r2SCAN run on AuSr2N [R-3m, #166] finished: volume = 24.2 Å³ per atom [experiment: AuSr2N (Cmcm): volume 23.61 Å³/atom (diffraction)]
r2SCAN run on Ga2PtIrFe2Ti2 [P-4m2, #115] finished: volume = 13.7 Å³ per atom
r2SCAN run on Ga2FeTa3Zr3 [P-62m, #189] finished: volume = 18.1 Å³ per atom
r2SCAN run on NpLaCaO6 [P-31c, #163] finished: volume = 15.7 Å³ per atom